Computed values

In experiments on unstrained TiAg (P4/mmm), the volume is 17.17 Å³/atom (diffraction). We ran HSE03 on orthorhombic TiAg (Pmma, No. 51) (ε_biax = -1.2% in the (010) plane) and found that its volume is 17 Å³ per atom.